Computed values

- AuHf2As4 [P-4m2, no. 115], fixed Hf2CuAs4 cell: PBEsol density of states within about 0.2 eV of the Fermi level 0.250 states/eV per atom
- Pb2TiSiO6 [P4/mmm]: TPSS (remark: doubtful: it includes the strain energy of another functional's geometry) formation energy -2.18 eV per atom
- tetragonal BiOI [P4/nmm, no. 129]: r2SCAN+D3(BJ) volume 24.6 Å³ per atom; vs observed: volume = 24.16 Å³/atom (diffraction)
- AuLuSSe [C2/m, no. 12]: PBEsol formation energy -1.10 eV per atom
- CdNa4As2 [R-3m, no. 166], +2.4% (0001) biaxial strain: PBEsol+D3(BJ) calculated band gap 0.36 eV
- IrMnP [P-62m, no. 189]: r2SCAN magnetic moment 1.17 μB per atom
- VNbLi2Se4 [P-6m2, no. 187]: PBEsol formation energy -1.06 eV per atom
- CuYO3 [R-3c, no. 167], +0.8% (0001) biaxial strain: r2SCAN density of states within about 0.2 eV of the Fermi level 0.233 states/eV per atom, energy relative to the unstrained cell 1.511 meV/atom, mean in-plane stress, positive in tension 2.799 GPa